{"compound": "GaAl3P2Bi2", "space_group": "R3m", "method": "HSE06", "volume [Å³/atom]": 25.8}
{"compound": "Pb6S5", "space_group": "C2/m", "method": "PBEsol", "volume [Å³/atom]": 26.7}
{"compound": "Hf3VAl2C2", "space_group": "P3m1", "method": "MACE-MPA-0 (machine-learned potential)", "volume [Å³/atom]": 15.5}
{"compound": "CBrN", "space_group": "Pmmn", "system": "at 2 GPa", "method": "r²SCAN+D3(BJ)", "volume [Å³/atom]": 18.8}
{"compound": "CaF2-type PtGa2", "method": "PBEsol", "volume [Å³/atom]": 17.3, "experiment": "volume 17.21 Å³/atom (diffraction)"}
{"compound": "ScIn3S6", "space_group": "R3", "method": "PBEsol", "volume [Å³/atom]": 21.6}
{"compound": "Pt3S2O2Te2", "space_group": "Cm", "method": "optPBE-vdW", "volume [Å³/atom]": 18.2}
{"compound": "cubic calcium metasilicate perovskite", "system": "+2% uniaxial strain along [001]", "method": "r2SCAN", "volume [Å³/atom]": 9.2, "experiment": "unstrained CaSiO3 (P-1): volume 13.26 Å³/atom (diffraction)"}
{"compound": "Mg4ZnCdS6", "space_group": "C2/m", "system": "at 20 GPa", "method": "r2SCAN", "volume [Å³/atom]": 15.1}
{"compound": "In5GaAs3PSb2", "space_group": "P1", "system": "+1.2% biaxial strain in the (010) plane", "method": "r²SCAN+D3(BJ)-ATM", "volume [Å³/atom]": 29.0}
{"compound": "ScInN2", "space_group": "C2/m", "method": "PBEsol", "volume [Å³/atom]": 11.9}
{"compound": "SrCaS2", "space_group": "P4/mmm", "system": "+1.5% biaxial strain in the (001) plane", "method": "WC", "volume [Å³/atom]": 25.3}
{"compound": "CdI2-type hafnium diselenide", "system": "+0.75% biaxial strain in the (0001) plane", "method": "LDA", "volume [Å³/atom]": 23.4}
{"compound": "InSbSeTe2", "space_group": "C2/m", "method": "rVV10", "volume [Å³/atom]": 31.5}
{"compound": "Ga7P3Bi2Sb2", "space_group": "R3m", "method": "PET-OMAD-S (machine-learned potential)", "volume [Å³/atom]": 25.5}
{"compound": "molybdenum phosphide (MoP)", "space_group": "P-6m2", "system": "+2.4% uniaxial strain along [1-100]", "method": "PBEsol", "volume [Å³/atom]": 14.3, "experiment": "unstrained MoP (P-6m2): volume 14.35 Å³/atom (diffraction)"}
{"compound": "MgHf2C", "space_group": "R3m", "method": "PET-MAD-S 1.6 (machine-learned potential)", "volume [Å³/atom]": 18.0}
{"compound": "CdZn2Te3", "space_group": "Cc", "system": "+1.5% biaxial strain in the (001) plane", "method": "LDA", "volume [Å³/atom]": 30.0}
{"compound": "Hg2SiGeP4", "space_group": "I-4", "method": "PET-OMat-S (machine-learned potential)", "volume [Å³/atom]": 22.4}
{"compound": "wurtzite cadmium selenide", "method": "PBEsol", "volume [Å³/atom]": 28.3, "experiment": "volume 28.05 Å³/atom (diffraction)"}
{"compound": "B7NSb6", "space_group": "I-4m2", "method": "PBEsol", "volume [Å³/atom]": 16.0}
{"compound": "Y2LuRu2In", "space_group": "I4/mmm", "method": "r²SCAN+SOC", "volume [Å³/atom]": 21.4}
{"compound": "RbK2LaBr6", "space_group": "R3", "system": "-1% biaxial strain in the (0001) plane", "method": "LDA", "volume [Å³/atom]": 37.2}
{"compound": "rock-salt lithium chloride", "space_group": "Fm-3m", "method": "PBEsol", "volume [Å³/atom]": 16.2, "experiment": "volume 17.00 Å³/atom (diffraction)"}
{"compound": "VNi", "space_group": "P21/m", "system": "-1.6% uniaxial strain along [010]", "method": "SevenNet-l3i5 (machine-learned potential)", "volume [Å³/atom]": 11.7}
{"compound": "B1 barium oxide", "method": "AFQMC", "volume [Å³/atom]": 21.2}
{"compound": "HfAuIn", "space_group": "F-43m", "method": "SCAN", "volume [Å³/atom]": 21.6}
{"compound": "Ta8AlGaGe2", "space_group": "P422", "method": "PET-MAD-S 1.6 (machine-learned potential)", "volume [Å³/atom]": 16.7}
{"compound": "Nb2RuNi", "space_group": "P4/mmm", "method": "LDA", "volume [Å³/atom]": 14.5}
{"compound": "Ti2Zn2NiCuAl2", "space_group": "P-4m2", "method": "PBEsol", "volume [Å³/atom]": 13.6}
{"compound": "TaAu", "space_group": "P4/nmm", "system": "-2.4% uniaxial strain along [100]", "method": "HSE06", "volume [Å³/atom]": 17.5}
{"compound": "NiCu7", "space_group": "Fm-3m", "method": "r2SCAN", "volume [Å³/atom]": 11.3}